DFT results

- InGa2SbAs2 [P3m1], neutral Ga interstitial, 24-atom cell: PBE density of states within about 0.4 eV of the Fermi energy 0.126 states/eV per atom
- monoclinic ordered Sc0.5In0.5N [C2/m, no. 12], neutral scandium on the indium site, 32-atom supercell, referenced to the pure elements: RPBE (remark: doubtful: it includes the strain energy of another functional's geometry) E_form -4.63 eV
- tetragonal Zr3CN2 [I4/mmm, no. 139], (001) slab, 13.8 Å thick film: PBE workfunction 2.42 eV
- L12 Zr3Al: EAM (force field) volume per atom 22.4 Å^3/atom; vs experiment: volume 21.18 Å³/atom (diffraction)
- rhombohedral ordered Ge0.875Si0.125 [R3, no. 146], neutral germanium-site vacancy (site 2 of 3), supercell size: 32 atoms: LDA (remark: doubtful) density of states within about 0.4 eV of the Fermi energy 0.225 states/eV per atom
- monoclinic Mg2Cd6Se4Te3S [Cm, no. 8]: LAK (remark: doubtful: it includes the strain energy of another functional's geometry) formation energy from the elements -0.83 eV per atom
- tetragonal Zr2PbSiO8 [I-4m2, no. 119]: PBEsol mass density 6.074 g/cm3, mean nearest-neighbor separation 1.883 Å, lattice parameter a 6.774 Å, length of lattice vector c 6.502 Å, mean bond length at the Si site for 4-fold coordination 1.659 Å, mean bond length at the Pb site for 4-fold coordination 2.010 Å
- tetragonal ZrO2, (100) slab, 9.1 Å thick film: HSEsol electron affinity χ 1.78 eV; vs experiment: ZrO2 (phase not stated): electron affinity 2.07 eV
- rutile VO2, (100) slab, 6.9 Å thick film: LDA (remark: doubtful: it includes the strain energy of another functional's geometry) specific surface energy 1.16 J/m²
- trigonal W2Mo2SeTe7 [P3m1, no. 156], neutral tungsten-site vacancy (next to 3 Se and 3 Te), 36-atom supercell, referenced to the pure elements: rev-vdW-DF2 E_form 3.02 eV
- rhombohedral LiNbO3 [R3c, no. 161], (11-20) slab, 5.1 Å thick film: HSE06@PBE calculated electronic band gap 5.52 eV; vs experiment: bulk LiNbO3 (R3c): band gap 4.0 eV (approximate)
- anatase-type SnO2, neutral tin-site vacancy, 30-atom host supercell, O-rich regime: PBE E_form 6.77 eV
- orthorhombic ordered InP0.25As0.75 [Amm2, no. 38], neutral indium-site vacancy (next to 4 As), 32-atom supercell, referenced to the pure elements: PET-MAD-S 1.6+D3(BJ) (machine-learned potential) E_form 3.86 eV
- orthorhombic niobium iridium silicide NbIrSi [Pnma, no. 62], (001) slab, 7.3 Å thick film: PBEsol density of states within about 0.2 eV of the Fermi energy 0.759 states/eV per atom
- cubic Co [Fm-3m, no. 225], (001) slab, 8.7 Å thick film: revPBE (remark: doubtful: it includes the strain energy of another functional's geometry) specific surface energy 2.61 J/m²; vs experiment: Co (Fm-3m): mean surface energy 2.282 J/m² (high temperature, near melting point)
- monoclinic AlPO4 [P2_1, no. 4], (001) slab, 4.5 Å thick film: PBE electron affinity χ 2.69 eV
- hexagonal BP [P6_3/mmc, no. 194], freestanding sheet, 3 ML: LDA electron affinity χ 5.46 eV
- rhombohedral scandium indium aluminum oxide Sc2InAlO6 [R3, no. 146], erbium-on-scandium substitution (site 2 of 2), 1 of 8 replaced: HSEsol calculated occupied-unoccupied gap 5.335 eV, net spin magnetic moment per cell 3 Bohr magnetons, largest atomic spin magnetic moment 2.958 Bohr magnetons
- SiWO4 [P-4m2]: rev-vdW-DF2 volume per atom 12.2 Å^3/atom
- Al4As3P [Pm]: PBE mean bond length at the P site for 4-fold coordination 2.424 Å, mean bond length at the As site for 4-fold coordination 2.481 Å
- tetragonal iridium nickel arsenide IrNiAs [P4/nmm, no. 129], copper-on-nickel substitution, 12.5% Cu-doped: PBEsol lattice parameter a 3.605 Å, length of lattice vector c 6.108 Å, ⟨d_NN⟩ (dopant site, 12-fold coordination) 2.593 Å, per-atom volume change ΔV/V_0 0.674 %
- tetragonal intermetallic V2FePd [P4/mmm, no. 123], (110) slab, 3.8 Å thick film: PBE (remark: doubtful) specific surface energy 2.24 J/m²
- Bi3SbSe2Te4, sheet: HSE06@PBE (remark: doubtful) ionization potential (IP) 5.91 eV
- monoclinic intermetallic W3Mo4 [C2/m, no. 12], (110) slab, 12.9 Å thick film: PBEsol mean nearest-neighbor separation 2.633 Å, extent of the slab's atomic coordinates along the surface normal 11.93 Å, shortest interatomic contact 2.508 Å